First-principles data

PBEsol predicts that Ag3Cd (space group Pm-3m, no. 221) has a lowest optical phonon frequency at Γ (imaginary shown as negative) of 106.9 cm⁻¹.
BLYP predicts that PtAg2Cu3 (space group P2/m) (on the lattice of NiAg2Cu3) has an electronic DOS in a window of about ±0.2 eV centered on the Fermi energy of 0.318 states/eV per atom.
GW (G₀W₀@HSE06) gives LiY2AuO2Te2 (space group P-4m2, no. 115) (+2.4% uniaxial strain along [100], other dimensions held) a theoretical min. direct gap of 2.206 eV.
PET-OMat-S (machine-learned potential) gives SrPtCuZn (space group R3m, no. 160) (remark: without LO-TO splitting) a highest phonon wavenumber at q = 0 (without LO–TO splitting) of 210 cm⁻¹.
HSE06 gives B2PAs (space group P-4m2) (+4.5% shear strain between [100] and [001]) a theoretical min. direct gap of 1.912 eV.
PBEsol gives CuNb3O8 (space group C2/c, no. 15) a volume per atom of 11.4 Å³/atom. In the lab, CuNb3O8 (P21/c) shows a volume of 11.67 Å³/atom (diffraction).
HSE06 gives WCo (space group Pmma, no. 51) (+1.5% biaxial strain in the (001) plane, other dimensions held) (remark: without LO-TO splitting) a highest phonon wavenumber at q = 0 (without LO–TO splitting) of 251 cm⁻¹.
PBEsol+U predicts that Ba2HfMnO6 (space group Fm-3m, no. 225) (remark: not the ground state; doubtful) has an effective mass of electrons of 0.56 mₑ.
LDA gives MoCu3 (space group P4/mmm, no. 123) (on the lattice of TaCu3) an electronic DOS in a window of about ±0.2 eV centered on the Fermi energy of 0.616 states/eV per atom and a mean Fermi speed of 4.702 10⁵ m/s.
HSE06+D3(BJ) predicts that HfSn4S6Se4 (space group P3m1, no. 156) (+1.5% biaxial strain in the (0001) plane, other dimensions held) has a theoretical band gap of 1.15 eV.
PET-OMAD-S (machine-learned potential) gives HfZr3Hg2 (space group P4mm, no. 99) (on the lattice of HfZr3Pt2) a lowest optical phonon frequency at Γ (imaginary shown as negative) of 77.76 cm⁻¹.
r2SCAN gives C15 TaV2 (space group Fd-3m) an electronic DOS in a window of about ±0.2 eV centered on the Fermi energy of 1.588 states/eV per atom, a Drude ħω_p (rms average over x, y and z) of 3.212 eV and a ρ × λ (directional average) of 8.810 10⁻¹⁶ Ω m².
vdW-DF3-opt1 predicts that H2BiSbS4 (space group Cm, no. 8) has a volume per atom of 22.3 Å³/atom.
MACE-MPA-0 (machine-learned potential) predicts that Ba2IrZnO6 (space group Fm-3m, no. 225) (remark: not the ground state) has a VRH shear modulus G of 42.84 GPa, a polycrystalline Young's modulus (Hill) of 114.2 GPa, a C11 of 145.8 GPa, a C12 of 98.30 GPa, a C44 of 63.53 GPa and a ν_VRH of 0.333.
LDA predicts that SbSBr (space group C2/m, no. 12) has a lowest optical phonon frequency at Γ (imaginary shown as negative) of 55.34 cm⁻¹.
HSE06+BSE predicts that La2O3 (space group P-3m1, no. 164) (at 8 GPa) has a refractive index at 589 nm including excitonic effects of 2.238. When La2O3 (P-3m1) at ambient pressure is measured, the refractive index is 2.
AM05 gives KNaMgSiS4 (space group I222, no. 23) (remark: doubtful: it includes the strain energy of another functional's geometry) a ΔH_mix relative to Na2MgSiS4 (I-42m) and K2MgSiS4 (I-42m) of 7.248 meV atom⁻¹.
r²SCAN+D3(BJ) predicts that GaBr2I (space group P-1, no. 2) (remark: without LO-TO splitting) has a highest phonon wavenumber at q = 0 (without LO–TO splitting) of 316 cm⁻¹.
HSE06 gives RhGe2 (space group I4/mcm, no. 140) (remark: without LO-TO splitting) a highest phonon wavenumber at q = 0 (without LO–TO splitting) of 288 cm⁻¹.
LDA predicts that CeSH (space group P63/mmc, no. 194) (on the lattice of CeSeH) has an electronic DOS in a window of about ±0.2 eV centered on the Fermi energy of 2.452 states/eV per atom, a spin polarisation near the Fermi level of 92.44 % and a largest local spin magnetic moment μ_spin of 0.893 μ_B.
PET-OMAD-S+D3(BJ) (machine-learned potential) predicts that MgLa2HfO6 (space group R-3, no. 148) has a bulk modulus B_0 of 141 GPa.
r2SCAN predicts that Mg2YAg3 (space group P4/mmm, no. 123) has a formation enthalpy of -0.23 eV per atom.
optB86b-vdW gives Ga5P2As2Sb (space group R3m, no. 160) (on the lattice of In5P2As2Sb) a theoretical band gap of 0.00 eV.
SCAN+rVV10 predicts that L12 Pt3In (+2.25% uniaxial strain along [111]) has an electronic DOS in a window of about ±0.2 eV centered on the Fermi energy of 0.658 states/eV per atom, a mean Fermi speed of 4.162 10⁵ m/s, a strain energy E_s of 5.649 meV atom⁻¹ and a stress along the uniaxial loading direction (positive for tension) of 5.310 GPa.